{"compound": "trigonal MoWS2Se2", "space_group": "No. 156", "system": "+1% (0001) biaxial strain, out-of-plane dimension fixed", "method": "GFN1-xTB (tight binding)", "computed band gap Eg [eV]": 0.9, "experimental value": "MoWS2Se2 (alloy, P63/mmc): optical gap = 1.74 eV (nanostructure, UV-Vis absorbance)"}
{"compound": "tetragonal Cu3Pt2Fe2", "space_group": "No. 139", "method": "PBE", "computed band gap Eg [eV]": 0.0}